Simulation summary

formula, space group, case, functional, remark, maximum zone-center phonon frequency (no LO-TO splitting) [1/cm], experiment
Al2AsBi, P3m1, -, PET-OMat-S (machine-learned potential), without LO-TO splitting, 329, -
Al2Cu, P-3m1, -, PBEsol, without LO-TO splitting, 347, -
Mg3CTe, Pm-3m, "(001) plane strained biaxially by +1.6%, remaining dimensions unchanged", PBEsol, without LO-TO splitting, 522, -
Al3PAs2, Imm2, P = 6 GPa, CHGNet 0.3.0 (machine-learned potential), without LO-TO splitting, 344, -
HfS2 (hafnium disulfide), -, atomically thin sheet, PBE, without LO-TO splitting, 316, -
YScSi, I4/mmm, -, PBE, without LO-TO splitting, 272, -
NiAs-type manganese selenide, -, -, PBE+U, without LO-TO splitting, 219, -
TeSe3, P4/mmm, -0.8% uniaxial strain parallel to [001], PET-OMAD-S (machine-learned potential), without LO-TO splitting, 145, -
Sb2VFeO6, R3, -, PET-OMat-S (machine-learned potential), not the ground state; without LO-TO splitting, 721, -
HgTe (mercury telluride), P6422, -, Stillinger-Weber (force field), without LO-TO splitting, 156, "HgTe (zinc blende, F-43m): highest zone-centre phonon 116 cm⁻¹ (film, 1.5 K, resonant Raman scattering)"
ordered InP0.75As0.25, Cm, -, GFN1-xTB (tight binding), without LO-TO splitting, 342, -
Sr2TiSnO6, P4/mmm, -, PBE, without LO-TO splitting, 764, -
CaMnSe2, I41/amd, -, PBE, without LO-TO splitting, 241, -
MoFeCdAl9, P-6m2, -, PET-OMat-S (machine-learned potential), without LO-TO splitting, 391, -
PbSrTi2O6, P4mm, -, PBEsol, without LO-TO splitting, 762, -
trigonal BaSi2, P-3m1, -3% biaxial strain in the (0001) plane, PBE, without LO-TO splitting, 439, "BaSi2 (orthorhombic, Pnma): highest zone-centre phonon 486 cm⁻¹ (film, Raman microscopy)"